DFT results

We ran HISS on Co3Si (P63/mmc) (-2.4% uniaxial strain along [0001]) (remark: without LO-TO splitting) and found that its top zone-centre optical mode is 405 cm^-1.

We ran r2SCAN meta-GGA on LiZrSe2 (P-3m1) (-1.5% [0001] uniaxial strain) (remark: without LO-TO splitting) and found that its top zone-centre optical mode is 337 cm^-1.

We ran r2SCAN+rVV10 on CaTlSCl (R3m) (remark: without LO-TO splitting) and found that its top zone-centre optical mode is 264 cm^-1.

We ran DFT (PBEsol) on HfPdCu (P4/nmm) (remark: without LO-TO splitting) and found that its top zone-centre optical mode is 205 cm^-1.

We ran DFT (PBEsol) on TaSbV2O10 (Amm2) (remark: without LO-TO splitting) and found that its top zone-centre optical mode is 985 cm^-1.

We ran HSEsol on Ti4Fe (I4/m) (remark: without LO-TO splitting) and found that its top zone-centre optical mode is 315 cm^-1.

We ran r2SCAN meta-GGA on CaAuLi (Imm2) (pressurized to 3 GPa) (remark: without LO-TO splitting) and found that its top zone-centre optical mode is 393 cm^-1.

We ran rVV10 on In2Sb2S3Se3 (R3m) (-2% isotropic strain within the (0001) plane) (remark: without LO-TO splitting) and found that its top zone-centre optical mode is 267 cm^-1.

We ran PET-MAD-S 1.6 (machine-learned potential) on Si4GeC3 (P-43m) (+1.6% isotropic strain within the (001) plane) (remark: without LO-TO splitting) and found that its top zone-centre optical mode is 693 cm^-1.

We ran HSE06 hybrid DFT on Ni2AlGa (P4/mmm) (remark: without LO-TO splitting) and found that its top zone-centre optical mode is 310 cm^-1.

When IrAgCu3 (Cm) (under biaxial strain of +3.6% in the (001) plane, other dimensions fixed) is calculated with r2SCAN meta-GGA (remark: without LO-TO splitting), the top zone-centre optical mode is 221 cm^-1.

We ran PET-OMAD-S (machine-learned potential) on AlPtS2 (R-3m) (remark: without LO-TO splitting) and found that its top zone-centre optical mode is 440 cm^-1.

When anti-CdI2-type dititanium monoxide (+2% strain along [1-100], no Poisson relaxation) is calculated with SevenNet-l3i5 (machine-learned potential) (remark: without LO-TO splitting), the top zone-centre optical mode is 377 cm^-1.

We ran DFT (PBEsol) on Ag2HgGeS3Te (Cm) (remark: without LO-TO splitting) and found that its top zone-centre optical mode is 359 cm^-1.

When Ba2AlTaO6 (barium aluminum tantalate) (Fm-3m) (fixed Sr2AlTaO6 cell) is calculated with DFT (PBEsol) (remark: without LO-TO splitting), the top zone-centre optical mode is 850 cm^-1.

We ran r2SCAN meta-GGA on Pd4InGaAl4 (C2/m) (-1% [001] uniaxial strain) (remark: without LO-TO splitting) and found that its top zone-centre optical mode is 335 cm^-1.

When CaAuHg3 (I4mm) is calculated with r2SCAN meta-GGA (remark: without LO-TO splitting), the top zone-centre optical mode is 136 cm^-1.

We ran MACE-MPA-0 (machine-learned potential) on In4SbPBi2 (I-4) (+2% isotropic strain within the (001) plane) (remark: without LO-TO splitting) and found that its top zone-centre optical mode is 263 cm^-1.

We ran DFT (PBEsol) on AcScTeO6 (P312) (+2% strain along [0001], no Poisson relaxation) (remark: without LO-TO splitting) and found that its top zone-centre optical mode is 666 cm^-1.

We ran HISS on NiSn (Pm-3m) (remark: without LO-TO splitting) and found that its top zone-centre optical mode is 130 cm^-1.

When Na2TaBiO6 (R3) (pressurized to 4 GPa) is calculated with r2SCAN meta-GGA (remark: without LO-TO splitting), the top zone-centre optical mode is 852 cm^-1.

We ran EAM (force field) on gamma-TiCu (shear strain of +4.5% between the [100] and [001] directions) (remark: without LO-TO splitting) and found that its top zone-centre optical mode is 281 cm^-1.

We ran HSE06 hybrid DFT on Y2NiAg (Amm2) (remark: without LO-TO splitting) and found that its top zone-centre optical mode is 190 cm^-1.

In the lab, unstrained TaP (I41md) shows a highest zone-centre phonon of 411 cm⁻¹ (single crystal, Raman at room temperature). When TaP (tantalum monophosphide) (I41md) (-2.4% [001] uniaxial strain) is calculated with DFT (PBEsol) (remark: without LO-TO splitting), the top zone-centre optical mode is 417 cm^-1.

We ran DFT (PBEsol) on In2AlGaP2Sb2 (Cm) (remark: without LO-TO splitting) and found that its top zone-centre optical mode is 368 cm^-1.

We ran HSE12s on Y2ZnSi2 (Immm) (remark: without LO-TO splitting) and found that its top zone-centre optical mode is 378 cm^-1.

When Y2Pt2Sn (Immm) is calculated with MACE-MPA-0 (machine-learned potential) (remark: without LO-TO splitting), the top zone-centre optical mode is 165 cm^-1.

When Mo2Cr3Fe (R-3m) (-1.5% uniaxial strain along [11-20]) is calculated with HSE06 hybrid DFT (remark: without LO-TO splitting), the top zone-centre optical mode is 361 cm^-1.

As measured, unstrained BaZrO3 (cubic perovskite, Pm-3m) has a highest zone-centre phonon of 516 cm⁻¹ (single crystal, infrared reflectivity with Kramers-Kronig analysis). We ran r2SCAN meta-GGA on BaZrO3 (I4/mcm) (+1.5% shear strain between [110] and [001]) (remark: without LO-TO splitting) and found that its top zone-centre optical mode is 798 cm^-1.

We ran r2SCAN meta-GGA on ZrTiMo (P3m1) (remark: without LO-TO splitting) and found that its top zone-centre optical mode is 215 cm^-1.

When HfAuAg (I4mm) is calculated with DFT (PBEsol) (remark: without LO-TO splitting), the top zone-centre optical mode is 170 cm^-1.

We ran HSE06 hybrid DFT on TiNbGe (I4/mmm) (on the lattice of TiVGe) (remark: without LO-TO splitting) and found that its top zone-centre optical mode is 376 cm^-1.